DFT results

Crystal; Symmetry; Case; lab value; Functional; Remark; Result
monoclinic InSe; -; 2D form, number of layers: 2; -; HSE06; -; IP 5.88 eV
orthorhombic TiNiSi; -; (010) slab, 3.7-Å-thick slab; -; PW91; -; work function Φ 4.19 eV
diamond cubic Si; Fd-3m, no. 227; (111) slab, hydrogen-terminated film, 15.7 Å thick; bulk Si (Fd-3m): smallest direct gap 3.4 eV (300 K); rSCAN; -; calculated smallest valence-to-conduction band gap at the same k-point 1.980 eV
Sn6As3I2Cl; C2/m; neutral I vacancy, 36-atom cell; -; GGA-PBE; -; "mean outward NN displacement Δr around the defect -0.150 Å; largest displacement of a host atom 0.417 Å"
ScAl3N4; Pm-3m, no. 221; -; -; GGA-PBEsol; -; unit-cell edge length a 4.188 Å
cubic SrTiO3; Pm-3m, no. 221; neutral vacancy on the Ti sublattice, supercell size: 40 atoms, reference: pure elements; -; PET-OMat-S (machine-learned potential); -; E_form 14.35 eV
GeSb2Te4; R3m, no. 160; 2D form, number of layers: 1; -; SCAN; doubtful; CBM depth below vacuum 4.29 eV
Mo4Se3Te5; Pm, no. 6; -; -; PBE+D3(BJ); -; near-Fermi-level density of states (DOS, window half-width ≈ 0.4 eV) 0.347 states/eV per atom
Ta3Al2SiC5; P1; -; -; MACE-MPA-0 (machine-learned potential); -; "polycrystalline shear modulus in the Voigt-Reuss-Hill approximation 75.39 GPa; isotropic Young's modulus in the Voigt–Reuss–Hill (VRH) scheme 196.9 GPa; maximum zone-centre phonon frequency ω_max of the modelled cell 588.4 1/cm"
KNbS2; P63/mmc; (11-20) surface, 6.8 Å film; -; GGA-PBEsol; -; CBM depth below vacuum 2.45 eV
trirutile MgTa2O6; -; (001) slab, 9.2-Å-thick slab; -; GGA-PBEsol; -; IP 7.56 eV
Y2AlSi2; Immm, no. 71; (100) slab, 4.1-Å-thick slab; -; GGA-PBEsol; -; "nearest-neighbor distance averaged over all atoms 2.655 Å; film thickness measured between the outermost atomic centers 2.671 Å; minimum atomic pair distance r_min 2.447 Å"
Ag3Au2CuSn6; R-3, no. 148; -; -; optB88-vdW; doubtful: it includes the strain energy of another functional's geometry; formation enthalpy -0.06 eV/atom
2H-WSSe; -; 2D form, number of layers: 3; WSSe (P3m1): optical gap 1.84 eV (film, 1 layer, photoluminescence band centre); HSE06; -; calculated electronic band gap 0.94 eV
TiO2; Pnma, no. 62; (010) slab, 3.8-Å-thick slab; TiO2 (rutile, P42/mnm): mean surface energy 2.2 J/m² (surface enthalpy); GGA-PBEsol; doubtful: it includes the strain energy of another functional's geometry; surface energy 0.37 J m-2
CsLi2Cl3; Cmcm, no. 63; (110) slab, 14.6-Å-thick slab; -; MS2; doubtful: it includes the strain energy of another functional's geometry; surface energy 0.10 J m-2